Simulation summary

## InAl4AsSb4 in No. 160, [11-20] axis strained uniaxially by +0.75%
DFT-r2SCAN results
total energy per atom referenced to zero strain: 0.416 meV atom⁻¹
stress along the uniaxial loading direction (positive for tension): 0.605 GPa

## intermetallic MnRh2Al in No. 225
DFT-r2SCAN results
E_f: -0.85 eV/atom

## T′-La2CuO4 in No. 139, (100) in-plane biaxial strain of -1.5%
HISS results
V/N: 14.0 Å³/atom
observed: unstrained La2CuO4 (Cmce): volume 13.58 Å³/atom (diffraction)

## SrCa3Ge2O8 in No. 6
MS0 results
E_f: -2.58 eV/atom